Simulation summary

When NiGd (space group Cmcm, #63) is calculated with BEEF-vdW, the volume per atom is 21.2 Å³ per atom. As measured, NiGd (Cmcm) has a volume of 20.66 Å³/atom (diffraction).

We ran BEEF-vdW on AlB2-type TiB2 (space group P6/mmm) and found that its volume per atom is 8.5 Å³ per atom. Experimentally, TiB2 (P6/mmm) has a volume of 8.55 Å³/atom (diffraction).

When Bi4GeTe7 (space group P-3m1, #164) is calculated with r2SCAN+rVV10, the volume per atom is 33.5 Å³ per atom.

We ran LAK on YAuGe (space group P63mc) and found that its volume per atom is 21.8 Å³ per atom. As measured, it has a volume of 20.52 Å³/atom (diffraction).

When ZnSO4·7H2O (space group P212121) is calculated with MS2, the volume per atom is 9.0 Å³ per atom.

We ran PBE0 on Sr2Bi2O5 (space group Pnma) and found that its volume per atom is 19.1 Å³ per atom.

We ran DFT (r2SCAN) on ZrB12 (space group Fm-3m, #225) and found that its volume per atom is 7.8 Å³ per atom. When it is measured, the volume is 7.82 Å³/atom (293 K, diffraction).

We ran r2SCAN+D4 on rock salt CaS and found that its volume per atom is 22.9 Å³ per atom. Experimentally, CaS (Fm-3m) has a volume of 23.03 Å³/atom (diffraction).